First-principles data

## hafnium aluminum nitride (Hf2AlN) (R3m, #160)
PBEsol results
formation energy: -1.19 eV/atom

## Cs4Au2PBi (Amm2, #38)
r2SCAN results
isotropic shear modulus μ (Hill approximation): 4.82 GPa
E_Hill: 13.10 GPa
Poisson's ratio (Voigt–Reuss–Hill average): 0.360
polycrystalline longitudinal sound velocity: 1.911 km/s
polycrystalline transverse sound velocity: 0.893 km/s

## barium manganese germanide (BaMn2Ge2) (I4/mmm, #139), ferromagnetic (100) planes stacked antiferromagnetically
PBEsol results
computed bandgap energy: 0.00 eV

## CO2 (P42/mnm), at 4 GPa
rev-vdW-DF2 results
remark: doubtful
orientationally averaged effective hole mass (harmonic average): 2.140 m0

## silver uranium fluoride (Ag2UF8) (I4/mmm, #139)
LAK results
computed direct gap Eg,dir: 1.529 eV

## yttrium scandium titanium oxide (Y2ScTiO6) (R-3, #148)
B1WC results
largest local spin magnetic moment μ_spin: 0.776 μ_B
median optical transition energy: 9.301 eV

## Ti-Mo-Co compound Ti2MoCo (Fm-3m, #225)
LAK results
remark: doubtful: it includes the strain energy of another functional's geometry
formation energy: -0.11 eV/atom

## Cs-K-Zn-Pb compound CsKZnPb (Ama2, #40)
TASK results
computed direct gap Eg,dir: 1.272 eV

## manganese niobium boride (Mn2NbB4) (Immm, #71)
PBEsol results
DOS near EF (about ±0.2 eV): 0.364 states/eV per atom
spin polarisation near the Fermi level: -19.92 %
largest local spin magnetic moment μ_spin: 1.808 μ_B

## GaB2As3 (P63mc, #186), cell parameters taken from AlB2As3
MN15-L results
computed direct gap Eg,dir: 0.861 eV

## L10 MnGa
r2SCAN+rVV10 results
remark: not the ground state; doubtful: it relaxed to a cell whose proportions differ from the given one's by over 8%
DOS near EF (about ±0.4 eV): 0.603 states/eV per atom
largest local spin magnetic moment μ_spin: 3.781 μ_B
orbital moment m_orb of the most strongly magnetic element: 0.011 μ_B

## Zr-Ag-In compound ZrAgIn (P-62m, #189)
r2SCAN results
density: 8.518 g cm⁻³
mean nearest-neighbor separation: 2.887 Å
length of lattice vector a: 7.973 Å
cell length c: 3.334 Å
In-site bond length averaged over the 12 nearest neighbours: 3.096 Å

## Co-Pt-Cu compound Co2PtCu (Pmmm, #47)
EAM (force field) results
remark: without LO-TO splitting
ω_max(Γ): 281 cm⁻¹

## Sr-Ca-Cd compound Sr4CaCd (P4/mmm, #123)
PET-OMAD-S (machine-learned potential) results
formation energy: -0.10 eV/atom

## Ge2MgS2Te (P-3m1, #164)
PBEsol results
computed direct gap Eg,dir: 1.212 eV

## palladium gold antimonide (PdAuSb4) (P4/mmm, #123)
r2SCAN results
formation energy: -0.05 eV/atom

## strontium cobalt germanide (Sr2CoGe) (R3m, #160), under uniaxial strain of -2% in the [0001] direction
HSE06 results
remark: doubtful
average Fermi velocity: 3.765 10⁵ m/s

## lithium uranium oxide (Li3UO4) (I4/mmm, #139)
PBEsol+U results
magnetic moment per atom: 0.12 μB per atom

## GeSiO3 (Pm-3m), on the lattice of GeTiO3
rev-vdW-DF2+U results
median optical transition energy: 4.995 eV

## barium ruthenium zinc oxide (Ba2RuZnO6) (I4/mmm, #139), cell parameters taken from Sr2RuZnO6
PBEsol+DMFT results
computed bandgap energy: 0.00 eV

## Mg2Y6N (Fm-3m)
r2SCAN+SOC results
DOS near EF (about ±0.2 eV): 0.800 states/eV per atom

## yttrium tungsten sulfide (Y6WS12) (R-3, #148), (0001)-plane biaxial strain: -2.4%, cell clamped out of plane
r2SCAN results
effective mass of electrons: 0.76 m0

## K2NiF4-type Sr2FeO4, up-up-down-down spin configuration
OFR2 results
DOS near EF (about ±0.4 eV): 0.204 states/eV per atom
largest local spin magnetic moment μ_spin: 2.901 μ_B
observed: Sr2FeO4 (I4/mmm): ordered moment = 3.5 μB (for Fe, the largest in a cycloid that falls to 1.9 μB, at 1.8 K, by neutron diffraction, on a powder)

## tantalum molybdenum nitride (TaMoN) (P4/nmm, #129), under uniaxial strain of +2% in the [001] direction
r2SCAN results
index of refraction n for 589 nm light: 3.627
index of refraction n for 193 nm light: 1.503

## Zr-Pt-Ni compound Zr2PtNi (P21/m, #11)
PET-OMat-S (machine-learned potential) results
lowest ω_opt(Γ) (< 0 if imaginary): 68.00 cm⁻¹

## SrPbW2Se8 (I-4)
r2SCAN results
remark: doubtful: two programs disagree under PBEsol
effective mass of electrons: 1.59 m0

## C2HgN2Se2 (P21/c, #14)
PET-MAD-S 1.6+D3(BJ) (machine-learned potential) results
formation energy: 0.33 eV/atom

## MoWGe4 (F222)
r2SCAN results
DOS near EF (about ±0.2 eV): 0.393 states/eV per atom

## TaTi2Si3C6 (P3m1, #156)
PBEsol results
589 nm reflectivity: 39.33 %
index of refraction n for 589 nm light: 3.971
extinction coefficient at 589 nm: 1.212
index of refraction n for 193 nm light: 1.995
extinction coefficient at 193 nm: 1.742

## hafnium titanium bromide (HfTiBr6) (P-31m, #162), (11-20) plane strained biaxially by +3%
rev-vdW-DF2 results
remark: doubtful
total energy per atom referenced to zero strain: 7.343 meV per atom

## NaO (P63/mmc)
GLLB-SC results
effective mass of electrons: 0.97 m0

## molybdenum tetraboride (Immm, #71)
SCAN results
DOS near EF (about ±0.2 eV): 0.076 states/eV per atom